DFT results

Task: estimate the r2SCAN meta-GGA result for Ti6CSe2 (space group C2/m) (-3.6% biaxial strain in the (001) plane).
Answer: length of lattice vector a 9.844 Å, b 3.185 Å, unit-cell parameter c 8.211 Å, ρ 5.898 g/cc, ⟨dNN⟩ 2.301 Å and shortest Ti–neighbor distance in the first coordination shell 2.098 Å

Task: estimate the BEEF-vdW result for CoIn6 (space group P4/mmm) (+1% uniaxial strain along [100]).
Answer: N(E) within ~0.2 eV of EF 0.629 states/eV per atom

Q: What does DFT-LDA give for CdMg2ZnS4 (space group P3m1) (P3m1 order with 10% unlike pairs) (remark: doubtful: it includes the strain energy of another functional's geometry)?
A: The total energy with respect to the P3m1 configuration with 20% unlike-atom pairs is 0.908 meV atom⁻¹.

Q: What does DFT-LDA give for AlCo₂Mn (space group Fm3̄m)?
A: The N(E) within ~0.2 eV of EF is 0.527 states/eV per atom, the average Fermi velocity is 1.497 10⁵ m/s, the spin polarisation of the electronic states near the Fermi level is 87.48 % and the largest atomic spin magnetic moment is 2.518 μ_B.

Q: What does GAM give for ULi₂O₄ (space group Cmmm)?
A: The frequency of the lowest Γ-point optical mode (negative values denote imaginary frequencies) is -130.4 cm-1, the mean clamped-ion dielectric constant is 3.889 and the zero-frequency electronic refractive index (directional average) is 1.972.

Task: estimate the EAM (force field) result for AlCo₃Mo₂ (space group Cmmm) (at 6 GPa) (remark: doubtful: it relaxed to a cell whose proportions differ from the given one's by over 8%).
Answer: volume 13 Å³ per atom

Q: What does GGA-PBEsol give for TiTaIrRu5 (space group Pmm2) (on the lattice of TiTaIrCo5)?
A: The calculated band-gap energy is 0.0 eV.

Task: estimate the DFT-LDA result for C3H3BrN2S3 (space group P21/m).
Answer: calculated band-gap energy 1.5 eV

Task: estimate the r2SCAN meta-GGA result for Ni₂Rh₄Ti₂B (space group I4/mmm).
Answer: N(E) within ~0.2 eV of EF 0.638 states/eV per atom

Q: What does PET-MAD-S 1.6 (machine-learned potential) give for Ir4HgGa3 (space group P4/mmm)?
A: The formation enthalpy is -0.2 eV/atom.

Task: estimate the optB86b-vdW result for MgCd2SSe2 (space group Cm).
Answer: directionally averaged hole effective mass (harmonic mean) 0.331 m₀

Task: estimate the r2SCANh result for Mo₂Ag₂O₇ (space group P1̄).
Answer: calculated smallest valence-to-conduction band gap at the same k-point 3.177 eV
When Mo2Ag2O7 (P-1) is measured, the smallest direct gap is 2.71 eV (diffuse reflectance).

Task: estimate the r2SCAN meta-GGA result for AuCu₅Co₄Hf₆ (space group Amm2) (at 12 GPa).
Answer: length of lattice vector a 6.222 Å, b 11.41 Å, unit-cell parameter c 6.519 Å, ρ 13.07 g/cc, ⟨dNN⟩ 2.507 Å and shortest Cu–neighbor distance in the first coordination shell 2.503 Å

Q: What does GGA-PBEsol give for Al₄CaBaSe₄Te₄ (space group C222)?
A: The electron band mass is 0.39 m₀.

Task: estimate the r2SCAN meta-GGA result for CuCNSe (space group P6₃mc) (on the lattice of CuCNS).
Answer: median optical transition energy 5.431 eV

Task: estimate the HSE06+D3(BJ) result for Ge2S2SeTe (space group Pm) (+0.5% biaxial strain in the (100) plane).
Answer: calculated band-gap energy 0.0 eV